DFT results

r2SCAN+rVV10 predicts that Sr2MnWO6 (P21/c) (+2.4% biaxial strain in the (100) plane, other dimensions held) (remark: not the ground state) has a largest local magnetic moment (spin contribution) of 4.361 μB, a ΔE vs. the undeformed cell of 14.30 meV/atom and a mean in-plane normal stress in the tension-positive convention of 7.098 GPa. As measured, unstrained Sr2MnWO6 (P21/c) has an ordered moment of 4.54 μB (for Mn, 2.4 K, neutron powder diffraction). HSE06+BSE predicts that Be2BO3H (R-3c, rhombohedral) (+3% (0001) biaxial strain, out-of-plane dimension fixed) has a binding energy Eb of the lowest-energy direct exciton of 1.398 eV, an energy of the lowest optically active exciton of 6.226 eV and a 589 nm refractive index with excitonic contributions included of 1.666. hybrid DFT (HSE06) predicts that InGa3Al3As7 (R3m, rhombohedral) (-1.5% (0001) biaxial strain) has a volume of 23.2 Å³/atom. PET-OMAD-S (machine-learned potential) predicts that Ti8LiPdZn2 (I4/mmm, tetragonal) has a Hill shear modulus of 35.39 GPa, a Young's modulus (Voigt–Reuss–Hill average) of 95.64 GPa, a c11 of 138.8 GPa, a c12 of 79.90 GPa, a c13 of 101.8 GPa and a c33 of 119.2 GPa.